Computed values

## Ti2NbN3 (001) [No. 139], 12.8 Å film
DFT (r2SCAN) results
workfunction: 3.06 eV

## L10 FePt (101) [No. 123], 4.4 Å film
DFT-PBEsol results
workfunction: 4.91 eV

## Rh, (111) film, about 11 Å thick, with Ir for the outermost Rh
WC results
remark: doubtful: the pseudopotential, basis or grid may have caused an error
workfunction: 2.70 eV

## TaNbS2Se2 [C2/m], sheet, 1 layer
PBE+D3(BJ) results
workfunction: 4.97 eV

## VMoO2 (10-10) [No. 164], 7.1 Å film
DFT-PBEsol results
remark: doubtful: the cells may differ in a second way, such as a distortion that only some of them made, so their differences needn't come from the stated change
workfunction: 3.98 eV

## Li3Mo2AlO6 (100) [No. 12], 13.5 Å film
DFT (LDA) results
workfunction: 4.35 eV

## Td-WTe2, sheet, 2 layers
rVV10 results
remark: doubtful: the result may have an error that comes from the set-up or the analysis
workfunction: 4.50 eV
lab value: WTe2 (Pmn21): work function = 4.9 eV ((001) face, laser ARPES)

## Ti2PtAu (110) [No. 123], 6.0 Å film
DFT-PBEsol results
workfunction: 4.30 eV